In the lab, CaO (Fm-3m) shows a shear modulus of 80.59 GPa (300 K), a Young's modulus of 200 GPa (ceramic), a Poisson's ratio of 0.21 (isotropic average of measured elastic constants), a C11 of 223 GPa (NaCl type, single crystal, 298 K, adiabatic) and a C12 of 59 GPa (NaCl type, single crystal, 298 K, adiabatic). With optB86b-vdW, we obtain for rock-salt CaO in Fm-3m a modulus of elasticity in shear (isotropic) of 80.3 GPa, an effective isotropic Young modulus Y of 195 GPa, an isotropic Poisson's ratio of 0.214, a stiffness matrix element C11 of 229 GPa, a stiffness matrix element C12 of 56.1 GPa and a stiffness matrix element C13 of 56.1 GPa.
In the lab, BaF2 (Fm-3m) shows a shear modulus of 25.5 GPa, a Young's modulus of 65.8 GPa, a Poisson's ratio of 0.303 (295 K, Hill average of single-crystal elastic constants), a C11 of 89.1 GPa (single crystal, 300 K, adiabatic) and a C12 of 41.2 GPa (single crystal, 300 K). Calculations on cubic barium difluoride with r²SCAN+D3 yield a modulus of elasticity in shear (isotropic) of 25.8 GPa, an effective isotropic Young modulus Y of 68.0 GPa, an isotropic Poisson's ratio of 0.319, a stiffness matrix element C11 of 95.5 GPa, a stiffness matrix element C12 of 46.2 GPa and a stiffness matrix element C13 of 46.2 GPa.
In experiments on Ru (P63/mmc), the shear modulus is 168.6 GPa, the Young's modulus is 412 GPa (approximate), the Poisson's ratio is 0.251 (hcp), the C11 is 562.6 GPa (hcp, single crystal, 298 K, adiabatic), the C12 is 187.8 GPa (hcp, single crystal, 298 K) and the C13 is 168.2 GPa (hcp, single crystal, 298 K, adiabatic). With SCAN, we obtain for hcp Ru in P63/mmc a modulus of elasticity in shear (isotropic) of 218 GPa, an effective isotropic Young modulus Y of 543 GPa, an isotropic Poisson's ratio of 0.246, a stiffness matrix element C11 of 633 GPa, a stiffness matrix element C12 of 207 GPa and a stiffness matrix element C13 of 200 GPa.
Calculations on anti-NiAs-type chromium(I) hydride with HSE06+D3 yield a modulus of elasticity in shear (isotropic) of 84.5 GPa, an effective isotropic Young modulus Y of 193 GPa, an isotropic Poisson's ratio of 0.145, a stiffness matrix element C11 of 213 GPa, a stiffness matrix element C12 of 29.2 GPa and a stiffness matrix element C13 of 37.9 GPa.